Simulation summary

With PBEsol, we obtain for Pb$_{3}$ZrNb$_{2}$O$_{9}$ [P4mm, No. 99] (-0.8% axial strain in the [001] direction) a volume of 13.6 Å³ per atom. With SevenNet-l3i5+D3(BJ) (machine-learned potential), we obtain for ordered Mg$_{0.8}$Zn$_{0.2}$O [Immm, No. 71] a formation energy of -2.55 eV per atom. Calculations on ordered Mg$_{0.25}$Zn$_{0.75}$S$_{0.75}$Se$_{0.25}$ [Pm, No. 6] with PBE yield a hole mass (harmonic mean over directions) of 0.409 m_e. Calculations on Nb3Co3GeSi2 [P-6] with MACE-MPA-0 (machine-learned potential) yield an elastic constant C44 of 151.2 GPa, a Poisson's ratio (Hill average) of 0.303, a longitudinal speed of sound in a polycrystal of 6.510 km/s, a transverse speed of sound in a polycrystal of 3.462 km/s and an elastic Debye temperature of 480.6 K. Calculations on HfSSe [P2/m, No. 10] with PBE+D3(BJ) yield an electron effective mass of 0.39 electron masses. With GFN1-xTB (tight binding), we obtain for NbW2MoS8 [Pmm2] a bulk modulus of 56 GPa. With PBE, we obtain for TaN [P63/mmc] a volume of 10.9 Å³ per atom. In the lab, TaN (P63/mmc) shows a volume of 9.89 Å³/atom (diffraction). Calculations on K$_{2}$LiCoP$_{2}$ [Ibam, No. 72] with PBE yield a volume of 21.8 Å³ per atom. Calculations on corundum-type In2O3 [R-3c] (-2% biaxial strain in the (0001) plane) with PBE yield a strain normal to the (0001) plane of 2.079 %. With r2SCAN+D3(BJ), we obtain for H$_{2}$SO$_{3}$ [P1, No. 1] (constrained to the H$_{2}$SeO$_{3}$ lattice) (remark: doubtful) a hole mass (harmonic mean over directions) of 3.911 m_e. Calculations on Al5P2As3 [I-4m2] (+2% uniaxial strain along [100], other dimensions held) with PBEsol yield a mean distance to the nearest neighbour of 2.424 Å, a shortest distance from P to its first shell of neighbours of 2.398 Å and a longest distance from P to its first shell of neighbours of 2.413 Å. With PBE+D3(BJ), we obtain for Ga2SeS [P-3m1] (remark: without LO-TO splitting) a highest zone-center phonon of 336 cm⁻¹. Experimentally, GaSe0.5S0.5 (alloy, layered hexagonal, P63/mmc) has a highest zone-centre phonon of 340 cm⁻¹ (Raman spectroscopy). Calculations on Sr2TiRuO6 [I4/m] (+1% biaxial strain in the (001) plane, other dimensions held) with PBE yield a mean distance to the nearest neighbour of 2.126 Å, a shortest distance from O to its first shell of neighbours of 1.967 Å and a longest distance from O to its first shell of neighbours of 2.004 Å. Calculations on cuprite (Cu$_{2}$O) (+0.75% axial strain in the [001] direction) with PBE (remark: without LO-TO splitting) yield a highest zone-center phonon of 621 cm⁻¹. Experimentally, unstrained Cu2O (cuprite, Pn-3m) has a highest zone-centre phonon of 605 cm⁻¹ (single crystal, infrared reflectance with Kramers-Kronig transformation). With PBE+D3(BJ), we obtain for ordered W$_{0.5}$Mo$_{0.5}$S$_{2}$ [P-6m2, No. 187] (ε$_{biax}$ = +1% in the (0001) plane) a strain normal to the (0001) plane of -0.320 %. With revPBE, we obtain for MgAl2TiO6 [R-3] (remark: without LO-TO splitting) a highest zone-center phonon of 730 cm⁻¹.